Calculated properties

ZrWMo4N6 (P3m1), +3% uniaxial strain along [1-100] by r2SCAN meta-GGA => cell volume per atom 10.5 Å³/atom
hexagonal CaTe (P6_3/mmc) by PET-OMAD-S (machine-learned potential) => cell volume per atom 38.6 Å³/atom [observed: CaTe (Fm-3m): volume = 31.93 Å³/atom (diffraction)]
VP2 (P6/mmm) by vdW-DF-cx => cell volume per atom 13.0 Å³/atom
tetragonal Zr2LaNaO6 (I-42m), -3% isotropic strain within the (001) plane by DFT (PBE) => cell volume per atom 13.3 Å³/atom
gray As (R-3m), -2.4% [1-100] uniaxial strain by PBE+D4 => cell volume per atom 20.7 Å³/atom [observed: unstrained As (R-3m): volume = 21.52 Å³/atom (299 K, diffraction)]
trigonal Zn2CdSe3 (P3m1), ordered P3m1 structure with 33% unlike-atom pairs by MACE-MPA-0+D3(BJ) (machine-learned potential) => cell volume per atom 24.8 Å³/atom
tetragonal Ca2SbTaO6 (I4/m) by MACE-MPA-0 (machine-learned potential) => cell volume per atom 14.0 Å³/atom
orthorhombic Ta3W2 (Fmmm), -3% [100] uniaxial strain by EAM (force field) => cell volume per atom 16.9 Å³/atom
zinc-blende CdS (F-43m) by DFT-LDA => cell volume per atom 24.1 Å³/atom [observed: volume = 24.81 Å³/atom (diffraction)]
trigonal GeBi2Sb2S7 (P3m1) by rVV10 => cell volume per atom 25.2 Å³/atom
WC-type MoN (P-6m2) by DFT (PBE) => cell volume per atom 10.2 Å³/atom [observed: MoN (P63mc): volume = 10.01 Å³/atom (diffraction)]
Ge2Y2Te5 (P-3m1) by DFT-LDA => cell volume per atom 29.3 Å³/atom
tetragonal RuZrBa2O6 (P4/mmm) by SevenNet-0 (machine-learned potential) => cell volume per atom 14.5 Å³/atom
monoclinic WSb2 (C2/m) by DFT (PBEsol) => cell volume per atom 21.0 Å³/atom
trigonal HfSiC2 (P3m1) by DFT (PBE) => cell volume per atom 13.4 Å³/atom
tetragonal NiCo2Ir (P4/mmm), pressure: 12 GPa by MACE-MPA-0 (machine-learned potential) => cell volume per atom 11.5 Å³/atom
alpha-quartz SiO2 (P3_221) by CHGNet 0.3.0 (machine-learned potential) => cell volume per atom 13.8 Å³/atom [observed: volume = 12.55 Å³/atom (diffraction)]
orthorhombic ordered Hf0.5Zr0.25Ti0.25Si (Pmm2) by PET-OMat-S (machine-learned potential) => cell volume per atom 17.2 Å³/atom
monoclinic Hg3Cd3SeTe5 (Cm), +1% [100] uniaxial strain by Stillinger-Weber (force field) => cell volume per atom 33.0 Å³/atom
post-perovskite MgNaF3, starting from the Cmcm structure by PET-MAD-S 1.6 (machine-learned potential) => cell volume per atom 10.9 Å³/atom [observed: MgNaF3 (Pnma): volume = 11.15 Å³/atom (50 K, diffraction)]
orthorhombic ordered K0.5Li0.5AuS (Amm2) by DFT (PBE) => cell volume per atom 26.6 Å³/atom
tetragonal FeMnBa2O6 (P4/mmm) by DFT (PBEsol) => cell volume per atom 11.8 Å³/atom
tetragonal Sn3CdO4 (P4mm) by rev-vdW-DF2 => cell volume per atom 18.0 Å³/atom
monoclinic NiPd3Ge2Si2 (Pm), -0.75% [100] uniaxial strain by MACE-MPA-0 (machine-learned potential) => cell volume per atom 14.9 Å³/atom
YLuAl2O6 (P-3m1) by SevenNet-l3i5 (machine-learned potential) => cell volume per atom 11.7 Å³/atom
A-type Sc2O3 by DFT (PBEsol) => cell volume per atom 10.9 Å³/atom [observed: Sc2O3 (Ia-3): volume = 11.92 Å³/atom (diffraction)]
Sn2S3Se (P3m1), +3% biaxial strain in the (11-20) plane by PBE+D3(BJ) => cell volume per atom 24.6 Å³/atom
orthorhombic NiCoFeMn (Pmmm) by SevenNet-l3i5 (machine-learned potential) (remark: doubtful: it relaxed to a cell whose proportions differ from the given one's by over 8%) => cell volume per atom 11.3 Å³/atom
rutile TiO2 (P4_2/mnm), -0.8% [001] uniaxial strain by r2SCAN meta-GGA => cell volume per atom 10.4 Å³/atom [observed: unstrained TiO2 (P42/mnm): volume = 10.39 Å³/atom (300 K, diffraction)]
PtPdNi2Ge4 (Pm), -1.2% uniaxial strain along [010] by DFT (PBEsol) => cell volume per atom 14.6 Å³/atom
cubic ordered Ga0.5In0.5As (F-43m) by MACE-MPA-0 (machine-learned potential) => cell volume per atom 26.8 Å³/atom
orthorhombic VSi (Cmmm) by MACE-MPA-0 (machine-learned potential) => cell volume per atom 13.0 Å³/atom